DFT (r2SCAN) predicts that La1 Mg1 O6 Sr1 Ta1 (space group Pc, monoclinic) has a ρ of 6.92 g/cm3, a formation energy ΔEcp relative to the most competing phases of -10 meV atom⁻¹ and a cohesive energy Ec of 6.63 eV per atom.
DFT (r2SCAN) gives a sodium interstitial defect in inverse spinel MgGa2O4 (space group Imma, orthorhombic) a relaxation volume of one Na interstitial of 20.5 Å³ and a change in total magnetization of the cell upon insertion of one Na atom of 0.00 μB.
DFT (r2SCAN) gives Cd1 Hf1 O3(10-17) (space group R-3, rhombohedral) a surface formation energy of 0.92 J/m2.
DFT (r2SCAN) gives Ba3 Bi1 O6 (space group P21/c, monoclinic) a volume of 18.4 Å³ per atom.
DFT-PBEsol predicts that C14 Laves phase ZrTc2(10-13) has a surface formation energy of 2.71 J/m2.
r2SCAN+U predicts that O11 Si4 V2 (space group P-1, triclinic) (remark: the magnetic order is undecided) has a magnetic moment of 0.00 μB per atom.
r2SCAN+rVV10 predicts that As16 Hg7 Rh1 (space group P1, triclinic) has a ρ of 7.55 g/cm3, a formation energy ΔEcp relative to the most competing phases of 160 meV atom⁻¹, a cohesive energy Ec of 2.42 eV per atom and a density of states at the Fermi level of 0.18 per eV per atom.
DFT (r2SCAN) predicts that Ge1 Pd2 Y1(211) (space group Pnma, orthorhombic) has a workfunction of 4.03 eV.
r2SCAN+rVV10 predicts that Cu1 Li2 Rh1 (space group Pmmm, orthorhombic) has a formation energy per atom of -0.07 eV per atom.
DFT (r2SCAN) gives beta-FeSi2 a lowest formation energy of an AB + BA antisite defect pair of 3.73 eV.
DFT (r2SCAN) predicts that Ba1 F6 Ge1 (space group R-3m, rhombohedral) has a volume of 13.8 Å³ per atom. As measured, Ba1 F6 Ge1 (R-3m) has a volume of 13.63 Å³/atom (diffraction).
derived from a search for surface states (r2SCAN) predicts that Al1 Cd1 Cu1 S3 (space group Cm, monoclinic) has a bulk bandgap retention at the surface with a semilocal functional of 100 %.
DFT-PBEsol gives rhombohedral SmOF a ΔE(f → empty bands) in the Hubbard-I limit of 7.2 eV.
DFT (r2SCAN) predicts that zinc blende BeSe (space group F-43m, cubic) (anion: Se) has an energy change on hydrolysis to give H2Se of -1.51 eV per H₂O.
hybrid DFT (HSE06) predicts that La2 Ni2 O5 (space group C2/c, monoclinic) has a volume of 12.7 Å³ per atom.
the study of a defect in HSE06 (in r2SCAN+rVV10's lattice) gives Li on Mo's site in 2H-MoS2 (space group P63/mmc) a HSE06 defect acceptor level above the VBM of 0.25 eV and a deepest defect level from the nearest band edge (HSE06) of 0.44 eV.
r2SCAN+rVV10 predicts that K1 O5 Sr2 Ta1 (space group Immm, orthorhombic) has a volume of 15.7 Å³ per atom.
DFT (r2SCAN) gives Pt5 Si12 Sr1 (space group C2/m, monoclinic) a magnetic moment of 0.00 μB per atom.
r2SCAN+rVV10 predicts that O6 Sr3 Te1 (space group P21/c, monoclinic) has a self-trapped electron level depth of 2.31 eV, an electron self-trapping energy of 0.79 eV and an EST (electron localised on a metal or metalloid) of 0.79 eV.
DFT (r2SCAN) predicts that La1 Mg1 Pd1(21-31) (space group P-62m, hexagonal) has a surface formation energy of 1.00 J/m2.
r2SCANh gives Bi1 In31 O48 (space group R3, rhombohedral) a theoretical Eg of 1.64 eV.
DFT (r2SCAN) gives Cu3Au-type Pt3In a ρ of 17.97 g/cm3, a formation energy ΔEcp relative to the most competing phases of -38 meV atom⁻¹, a cohesive energy Ec of 5.29 eV per atom and a density of states at the Fermi level of 0.78 per eV per atom. Measurements on Pt3In (Pm-3m) find a density of 18.33 g/cm³ (yixunite).
DFT (r2SCAN) predicts that Ir1 O4 Sr2 (space group I4/mmm, tetragonal) (remark: the magnetic order is undecided) has a maximum local moment m_max of 0.42 μB, a magnetization of 0.11 T, a spin polarization ratio at the Fermi energy (absolute value) of 64 % and a ferromagnetic stabilization energy relative to the lowest competing magnetic order of 0.0 meV per magnetic atom. In the lab, Ir1 O4 Sr2 (I41/acd) shows a saturation moment per atom of 0.02 μB (weak ferromagnetic net moment from canted spins). In the lab, Ir1 O4 Sr2 (single-layer Ruddlesden-Popper, tetragonal, I41/acd) shows an ordered moment of 0.29 μB (for Ir, neutron powder diffraction).
DFT (r2SCAN) predicts that S4 Sn1 Zn2 (space group I-4, tetragonal) has a shallow-donor binding energy in the hydrogenic effective-mass approximation of 44.5 meV, an effective Bohr radius of a hydrogenic donor of 18.0 angstrom and an effective static dielectric constant seen by a point charge of 9.0.
r2SCAN with independent particles and HSE06's gap, where absorption reaches 1 per μm gives O1 Pr1 S1 (space group Cmce, orthorhombic) (gap: HSE06, wavelength: 589, thickness: 500) (remark: by direct transitions alone, 0.73 eV above the indirect gap) an optical absorption edge taken at α = 1 μm⁻¹ of 3.14 eV.
DFT (r2SCAN) gives Ge1 La1 Se3(10-2) (space group P21/c, monoclinic) a surface formation energy of 0.35 J/m2.
r2SCANh predicts that Ba2 Ge1 Se2 Te2 (space group P21/m, monoclinic) has a theoretical Eg of 1.75 eV.
hybrid DFT (HSE06) gives LaTa3O9 (space group P21/m) a theoretical Eg of 5.21 eV. Measurements on LaTa3O9 (perovskite) find a band gap of 3.87 eV.
DFT (r2SCAN) gives a neutral O vacancy in NaCaLaRuO6 (space group Pc) (O-rich) an energy of formation of 0.72 eV.
DFT-PBEsol predicts that Ge1 In2 Se1 (space group I-42d, tetragonal) has an elastic shear modulus of 20 GPa and an elastic modulus of 52 GPa.
DFT (r2SCAN) predicts that TiO (space group Fm-3m) has a maximum local moment m_max of 0.83 μB, a magnetization of 0.00 T, a spin polarization ratio at the Fermi energy (absolute value) of 0.00 % and a ferromagnetic stabilization energy relative to the lowest competing magnetic order of -39.4 meV per magnetic atom.
DFT (r2SCAN) gives β-Ti2Se a ρ of 5.96 g/cm3, a formation energy ΔEcp relative to the most competing phases of 6 meV atom⁻¹, a cohesive energy Ec of 4.89 eV per atom and a density of states at the Fermi level of 0.70 per eV per atom.